Calculated properties

- BiSbTe3, I(Te) (next to 1 Bi and 2 Sb) in a sheet, 1 in every 12 substituted: PBE lattice parameter a 4.485 Å, b lattice parameter 7.610 Å, thickness t measured between outermost atomic centres 7.583 Å, average distance from the dopant site to its 3 nearest neighbors 3.261 Å, areal strain based on area per atom 3.188 %
- FeSc6Sb2 (P-62m), Ge(Sb), 1 in every 6 substituted: PBEsol lattice parameter a 7.508 Å, c-axis length 3.842 Å, average distance from the dopant site to its 9 nearest neighbors 2.915 Å, ΔV_atom/V_atom -1.355 %
- TaRuPb2O6 (P4/mmm): PBEsol lattice parameter a 4.000 Å, c-axis length 7.956 Å, density 10.34 g/cm³, average distance from each atom to its closest neighbor 2.120 Å, mean separation ⟨d⟩ between ruthenium and its 6 closest neighbors 2.006 Å
- NiCuAl3 (P-3m1), Li substituting for Cu, 1 in 6: r²SCAN lattice parameter a 4.066 Å, c-axis length 9.812 Å, average distance from the dopant site to its 11 nearest neighbors 2.591 Å, ΔV_atom/V_atom 0.534 %
- FeB-type zirconium monosilicide: PBEsol lattice parameter a 6.948 Å, b lattice parameter 3.775 Å, c-axis length 5.280 Å, density 5.723 g/cm³, average distance from each atom to its closest neighbor 2.589 Å, minimum interatomic distance 2.458 Å; vs lab value: a = 6.968, b = 3.778, c = 5.291 Å (diffraction, on the paper's own axes), density = 5.6 g/cm³
- Cu2S (copper(I) sulfide) (Cmcm): r²SCAN lattice parameter a 3.917 Å, b lattice parameter 6.949 Å, c-axis length 7.149 Å
- Sn4LiNaAs4 (P-1), Ga(Sn) (site 1 of 2), 1 in every 12 substituted: r²SCAN lattice parameter a 4.012 Å, b lattice parameter 6.942 Å, c-axis length 9.265 Å, average distance from the dopant site to its 3 nearest neighbors 2.418 Å, ΔV_atom/V_atom -0.203 %
- W4Se5Te3 (P3m1), I substituting for Te (site 2 of 3), 16.7% I: PBE+D3(BJ) lattice parameter a 3.350 Å, c-axis length 26.41 Å, average distance from the dopant site to its 3 nearest neighbors 2.848 Å, ΔV_atom/V_atom 0.298 %
- LuTe2 (P4/nmm): PBEsol lattice parameter a 4.349 Å, c-axis length 8.585 Å; vs lab value: a = 4.222, c = 8.807 Å (Cu2Sb type)
- NbW2Mo2 (C2/m): PBE lattice parameter a 13.21 Å, b lattice parameter 4.515 Å, c-axis length 2.767 Å, density 13.26 g/cm³, average distance from each atom to its closest neighbor 2.740 Å, cell angle beta (conventional cell) 98.12 °
- MoTaCN (P3m1): PBEsol lattice parameter a 2.904 Å, c-axis length 5.743 Å, density 11.99 g/cm³, average distance from each atom to its closest neighbor 2.183 Å, minimum interatomic distance 2.166 Å
- Pt5La (P6/mmm): PBE lattice parameter a 5.447 Å, c-axis length 4.435 Å; vs lab value: a = 5.393, c = 4.388 Å
- AuNa5O2S (P4/mmm): PBE lattice parameter a 4.588 Å, c-axis length 8.597 Å
- GeTiO3, Li(Ge) in a sheet, 1 in every 6 substituted: PBEsol lattice parameter a 5.017 Å, thickness t measured between outermost atomic centres 4.039 Å, average distance from the dopant site to its 3 nearest neighbors 1.913 Å, areal strain based on area per atom 1.415 %
- MnS (manganese sulfide) (Fm-3m): LDA lattice parameter a 4.771 Å, density 5.322 g/cm³, average distance from each atom to its closest neighbor 2.385 Å, mean separation ⟨d⟩ between manganese and its 6 closest neighbors 2.385 Å; vs lab value: MnS (α, green, cubic, Fm-3m): density = 4.06 g/cm³
- SnSi7 (Cm), Ga(Si) (site 1 of 7), 7.14% Ga substitution: PBEsol lattice parameter a 13.16 Å, b lattice parameter 3.910 Å, c-axis length 6.874 Å, ΔV_atom/V_atom 0.798 %